Simulation summary

formula, space group, measured, functional, result
CdCN2, R3m, -, G0W0 from r2SCAN, least direct gap by G0W0 from r2SCAN 4.14 eV; excess of the least direct gap over the band gap by G0W0 from r2SCAN 0.45 eV
CsB3H8, Cmc2_1, CsB3H8 (Ama2): volume = 11.91 Å³/atom (diffraction), r²SCAN, volume 11.8 Å³ per atom